TiO2 (P42/nmc) by HSEsol => calculated bandgap energy 3.9 eV [observed: TiO2 (phase not stated): band gap = 3.12 eV (300 K)]
Au3Al (Pm-3m), on the lattice of Au3Mg by DFT-PBEsol => B0 139 GPa
orthorhombic HoFe₆Ge₆ (Cmcm) by DFT-PBE => a 8.160 Å, lattice constant b 17.68 Å, unit-cell edge length c 5.108 Å
trigonal Sn₃Ge₂Si (P3m1) by MACE-MPA-0 (machine-learned potential) => volume per atom 29 Å^3/atom
orthorhombic FeRhPtAl (Pmmm), +1% axial strain in the [010] direction by DFT-PBEsol => a 3.364 Å, lattice constant b 4.035 Å, unit-cell edge length c 3.990 Å, ρ_calc 11.68 g/cc, mean NN distance 2.610 Å, shortest center-to-vertex distance in the Pt coordination polyhedron 2.610 Å
orthorhombic ordered Hf₀.₅Ti₀.₅N (Pmmn), (001)-plane biaxial strain: +1.5% by PET-OMAD-S (machine-learned potential) => volume per atom 11 Å^3/atom
tetragonal YLuAl₂O₆ (I4̄2m), 15 GPa by DFT-PBE => lowest q = 0 optical phonon frequency ν_opt (minus sign if imaginary) -183.3 cm^-1
AlB2Sb3 (P-6m2) by DFT-r2SCAN => DOS within ~0.4 eV of EF 0.308 states/eV per atom
rhombohedral InBAsSb (R3m) by MACE-MPA-0 (machine-learned potential) => c44 18.61 GPa, VRH Poisson's ratio 0.335, Vickers hardness (empirical model) 3.145 GPa, polycrystalline longitudinal sound velocity 3.870 km/s, polycrystalline shear wave velocity 1.928 km/s, Debye temperature from elastic wave velocities 223.7 K
tetragonal ordered Ga₀.₅Al₀.₅P (P4̄m2), (110)-plane biaxial strain: -1.2% by DFT-PBEsol (remark: without LO-TO splitting) => highest Γ-point phonon frequency 443 cm^-1
tetragonal Ta₃SbSe₁₀ (P4mm) by DFT-PBE => DOS within ~0.4 eV of EF 0.382 states/eV per atom
trigonal SnGe₇Si₄ (P3m1) by BLYP => volume per atom 25 Å^3/atom
cubic perovskite lead metastannate (Pm3̄m) by GW (G0W0 from PBEsol) => calculated direct band gap 3.223 eV [observed: PbSnO3 (Fd-3m): band gap = 2.8 eV (powder, UV-vis diffuse reflectance)]
trigonal CdBi₄Te₇ (P3̄m1) by rev-vdW-DF2 (remark: doubtful: the gap is so narrow that the bands may be inverted) => harmonic average of the effective mass of holes over crystal directions 0.160 m0
TaZrSi2O8 (Amm2), at 1.5 GPa by DFT-PBEsol => calculated bandgap energy 0.0 eV
In3SbSeTe5 (Cm), on the lattice of Bi3SbSeTe5 by DFT-PBEsol (remark: doubtful: the gap is so narrow that the bands may be crossed or inverted) => calculated direct band gap 0.390 eV
monoclinic ordered NbAs₀.₂₅P₀.₇₅ (C2) by SevenNet-0 (machine-learned potential) => Voigt–Reuss–Hill shear modulus 62.17 GPa, isotropic Young's modulus in the Voigt–Reuss–Hill (VRH) scheme 165.8 GPa
monoclinic ordered Ge₁.₅Si₁.₅N₄ (C2), (100)-plane biaxial strain: -3% by MACE-MPA-0+D3(BJ) (machine-learned potential) => volume per atom 10 Å^3/atom
CaAuAs (P63/mmc) by DFT-PBE => Voigt–Reuss–Hill shear modulus 29.75 GPa, isotropic Young's modulus in the Voigt–Reuss–Hill (VRH) scheme 77.08 GPa, c11 144.8 GPa, c12 82.62 GPa, c13 23.43 GPa, c33 75.24 GPa
rhombohedral FeMn₃Si₄ (R3) by DFT-PBEsol => DOS within ~0.2 eV of EF 0.762 states/eV per atom, electron spin polarization in an energy window around EF -39.62 %, largest atomic spin magnetic moment 0.801 μB
fluorite-type strontium chloride (Fm3̄m) by PBE0@PBE => calculated bandgap energy 7.5 eV [observed: band gap = 7.5 eV]
orthorhombic ordered ZnS₀.₂Se₀.₆Te₀.₂ (Imm2), (001)-plane biaxial strain: +1.6% by DFT-PBE => volume per atom 24 Å^3/atom
hexagonal ordered NiAs₀.₅Sb₀.₅ (P6̄m2) by DFT-PBEsol => c13 106.3 GPa, c33 212.4 GPa, c44 50.59 GPa
CuHg3 (P63/mmc) by DFT (LDA) => DOS within ~0.2 eV of EF 0.300 states/eV per atom